Calculated properties

compound, symmetry, case, expt., method, remark, result
Mn2Al, I4/mmm, -1% biaxial strain in the (110) plane, -, PBEsol+DMFT, -, largest lasting moment of a d shell in the paramagnet 0.336 μB; largest instantaneous moment of a d shell 1.990 μB; mass enhancement of the quasiparticles 1.462
C4H8I4Sn, P-42_1c, at 6 GPa, "C4H8I4Sn (P-421c) at ambient pressure: volume = 19.25 Å³/atom (298 K, diffraction)", optPBE-vdW, -, volume 15.1 Å³ per atom
Hf2Ti3N5, I4/mmm, -, -, DFT (LDA), -, density of states within about 0.2 eV of the Fermi level 0.392 states/eV per atom
Sc3Se2S2, C2/m, -1% uniaxial strain along [010], -, PET-OMat-S (machine-learned potential), -, "energy relative to the unstrained cell 0.669 meV/atom; uniaxial stress, positive in tension -0.925 GPa"
Ta3Au, Cmmm, at 8 GPa, "Ta3Au (A15, Pm-3n) at ambient pressure: band gap = 0 eV (a metal, no gap)", hybrid DFT (HSE06), -, theoretical band gap 0.00 eV
Ca2Ag7AuP4, Pm, -, -, DFT (LDA), -, density of states within about 0.4 eV of the Fermi level 0.178 states/eV per atom
CuHg2InS4, Cm, -1.2% biaxial strain in the (100) plane, -, DFT (r2SCAN), -, longest distance from S to its first shell of neighbours 2.622 Å; strain normal to the (100) plane 0.958 %
Y2MnZrS6, R3, +0.8% biaxial strain in the (10-10) plane, -, hybrid DFT (HSE06), -, net moment 0.50 μB per atom
TiCr2AlC2, P6_3/mmc, at 10 GPa, -, DFT-PBEsol, -, net moment 0.06 μB per atom
BSe, R-3m, at 4 GPa, -, rev-vdW-DF2, -, mean electron mass 0.31 electron masses
MnFePd2Ni4, Pmm2, -, -, DFT-PBEsol, -, density of states within about 0.2 eV of the Fermi level 0.754 states/eV per atom; spin polarisation near the Fermi level -35.99 %; largest spin moment on one atom 3.385 μB
TaVW2, Fm-3m, -, -, DFT (r2SCAN), -, elastic constant C44 41.26 GPa; Poisson's ratio (Hill average) 0.401; longitudinal speed of sound in a polycrystal 4.542 km/s; transverse speed of sound in a polycrystal 1.844 km/s; elastic Debye temperature 248.2 K
Mg2Hg3ZnS6, P3m1, on the lattice of Cd2Hg3ZnS6, -, DFT-PBEsol, -, bulk modulus 52 GPa
Cu2Nb2O7, C2/m, -, -, HSE06+BSE, -, binding energy of the lowest direct exciton 2.918 eV
Sc6MoO12, R-3, -, -, DFT (r2SCAN), -, shear modulus (Hill average) 79.92 GPa; Young's modulus (Hill average) 208.7 GPa; elastic constant C11 271.2 GPa; elastic constant C12 139.5 GPa; elastic constant C13 117.4 GPa
Mo3Ru2Ni, P-6m2, -, -, DFT (r2SCAN), -, density of states within about 0.2 eV of the Fermi level 0.826 states/eV per atom; shear modulus (Hill average) 103.4 GPa; Young's modulus (Hill average) 275.8 GPa; elastic constant C11 409.6 GPa; elastic constant C12 244.1 GPa; elastic constant C13 171.6 GPa
Co3Cu, P-6m2, -0.8% biaxial strain in the (0001) plane, -, DFT-PBEsol, -, volume 10.5 Å³ per atom
BaMoS3, Pm-3m, -, -, hybrid DFT (HSE06), without LO-TO splitting, top optical phonon 334 cm⁻¹
Y4SnTe4, C2/m, +0.75% biaxial strain in the (100) plane, -, MACE-MPA-0 (machine-learned potential), -, volume 33.5 Å³ per atom
Ti4Ru2NiAl9, P4mm, -, -, hybrid DFT (HSE06), -, energy of formation -0.48 eV per atom
Li2PbO3, Cmc2_1, on the lattice of Li2GeO3, -, DFT-PBEsol, -, lowest optical phonon at the zone centre (negative if imaginary) 45.79 cm⁻¹
AlSe, -, isolated sheet, -, HSE06@PBE, -, electron affinity 3.56 eV
FeCo2Ni9, P4/mmm, -, -, optPBE-vdW, -, theoretical band gap 0.00 eV
CsTaAs2O8, C2/m, +0.5% biaxial strain in the (010) plane, -, LC-ωPBE, -, theoretical band gap 10.83 eV